r²SCAN gives rhombohedral Ca3La4O9 in R32 (remark: doubtful) a hole effective mass (harmonic mean over directions) of 2.908 m₀.
LDA predicts that cubic AlN in F-43m (under +3.6% shear between [001] and [110]) has a lowest q = 0 optical phonon frequency ν_opt (minus sign if imaginary) of 651.2 1/cm.
HISS gives orthorhombic CaO2 in Immm a V/N of 12.6 Å^3/atom.
LDA gives tetragonal BeLiO4V in I-4 a calculated minimum direct band gap of 3.551 eV.
HISS predicts that tetragonal Mg3S4Sn in P4/mmm has a V/N of 19.5 Å^3/atom.
r²SCAN gives rhombohedral AgLi in R-3m a ρ_calc of 5.865 g cm⁻³, a mean NN distance of 2.795 angstrom, a lattice constant a of 2.894 angstrom, a c of 13.44 angstrom and a mean bond length between the Li site and its 12 nearest neighbours of 2.845 angstrom. In the lab, AgLi (CsCl type, Pm-3m) shows a density of 5.99 g/cm³.
PBEsol gives tetragonal AuSbSr2 in I4/mmm a calculated band gap E_g of 0.48 eV.
PBEsol gives GePtO4 in Cmmm (remark: without LO-TO splitting) a highest-frequency Γ mode without LO–TO splitting of 799 1/cm.
PET-OMat-S (machine-learned potential) predicts that cubic InPd2Zn in Fm-3m has a lowest q = 0 optical phonon frequency ν_opt (minus sign if imaginary) of 101.5 1/cm.
PET-OMAD-S (machine-learned potential) gives cubic AlO6Sr2Ti in Fm-3m an isotropic shear modulus μ (Hill approximation) of 91.23 GPa, an E_VRH of 231.4 GPa, an elastic stiffness constant C11 of 291.8 GPa, an elastic stiffness constant C12 of 103.4 GPa, an elastic stiffness constant C44 of 89.29 GPa and an isotropic Poisson ratio (VRH) of 0.268.
PBEsol gives orthorhombic PtRhVW in Pmmm (remark: without LO-TO splitting) a highest-frequency Γ mode without LO–TO splitting of 244 1/cm.
HSE06 predicts that triclinic AsBr3CdCl3Rb in P1 (same cell size and shape as RbCdSbBr3Cl3) has a calculated band gap E_g of 4.09 eV.
HSE06 predicts that monoclinic Na2O3Pd in C2/m has a calculated minimum direct band gap of 2.971 eV.
r²SCAN predicts that hexagonal AgC2SbTi4 in P-6m2 has a N(E) within ~0.2 eV of E_F of 0.563 states/eV per atom.
PBEsol gives trigonal Ba2H3I in P-3m1 a formation enthalpy of -0.99 eV per atom.
HSE06 predicts that Mg6HfO8 in Fm-3m (on the lattice of Mg6GeO8) has a calculated band gap E_g of 6.79 eV.
PET-OMat-S (machine-learned potential) predicts that orthorhombic Cd3Se2Te2Zn in Cmm2 has a formation enthalpy of -0.54 eV per atom.
PET-MAD-S 1.6+D3(BJ) (machine-learned potential) gives orthorhombic Al3AsP2 in Imm2 (+1.5% equibiaxial strain in (100), other strain components zero) an elastic strain energy of 5.406 meV atom⁻¹ and an average in-plane stress (σ_xx + σ_yy)/2 (tensile > 0) of 2.671 GPa.
r²SCAN+D3(BJ)-ATM gives tetragonal Ag2PdSc3 in P4/mmm a calculated band gap E_g of 0.00 eV.
DD-r²SCANH predicts that trigonal Al2GaP3 in P3m1 (uniaxially strained by -1.6% along [0001]) has a calculated minimum direct band gap of 2.964 eV.
PBEsol predicts that tetragonal NiTa in P4/mmm has a room-temperature resistivity of 15.2 micro-ohm cm.
HISS gives tetragonal CuInSn in P4_2/mmc a calculated band gap E_g of 0.00 eV.
HSE06 predicts that cubic RhRu6Ti in Fm-3m (remark: doubtful: it includes the strain energy of another functional's geometry) has a formation enthalpy of -0.08 eV per atom.
rVV10 gives β-GaS in P6_3/mmc (+3% [11-20] uniaxial strain, lateral dimensions fixed) (remark: without LO-TO splitting) a highest-frequency Γ mode without LO–TO splitting of 333 1/cm. Experiment gives unstrained GaS (layered hexagonal, P63/mmc) a highest zone-centre phonon of 359 cm⁻¹ (Raman spectroscopy).
PBEsol gives Hg2Mg4SeTe5 in P3m1 (+1.6% uniaxial strain along [11-20]) an elastic strain energy of 0.760 meV atom⁻¹ and a σ (uniaxial, tension positive) of 0.480 GPa.
PET-OMAD-S (machine-learned potential) gives monoclinic S2Sc2Te in Cc an isotropic shear modulus μ (Hill approximation) of 37.41 GPa, an E_VRH of 90.77 GPa, a largest normal-mode wavenumber at the simulation cell's Brillouin-zone center of 327.9 1/cm, a ΔE_mix vs. C2/c Sc2S3 and C2/c Sc2Te3 of 53.18 meV atom⁻¹, an isotropic Poisson ratio (VRH) of 0.213 and a polycrystalline longitudinal sound velocity of 4.971 km s⁻¹.
r²SCAN predicts that monoclinic Nb2S5 in C2/m (remark: doubtful: it relaxed to a cell whose proportions differ from the given one's by over 8%) has a formation enthalpy of -0.83 eV per atom.
r²SCAN predicts that monoclinic AuCaLi in Cm has a N(E) within ~0.4 eV of E_F of 0.457 states/eV per atom.
PBEsol gives tetragonal PdTi2Zr in P4/mmm a lowest q = 0 optical phonon frequency ν_opt (minus sign if imaginary) of 118.0 1/cm, a phonon contribution to the basal-plane electrical resistivity at room temperature of 28.30 micro-ohm cm, a phonon-limited electrical resistivity ρ_c at room temperature of 55.70 micro-ohm cm, a total EPC strength λ of 0.457 and an electronic mean free path ℓ at room temperature of 3.541 nm.
HSE06 predicts that AuAs in Imma (on the lattice of AuP) (remark: doubtful) has a calculated band gap E_g of 0.28 eV.
r²SCAN+SOC predicts that rhombohedral ordered K0.2Na0.8Br in R-3m has a formation enthalpy of -1.92 eV per atom.
PBEsol predicts that RbMgAuSe2 in P2/c (on the lattice of KMgAuSe2) (remark: without LO-TO splitting) has a highest-frequency Γ mode without LO–TO splitting of 315 1/cm.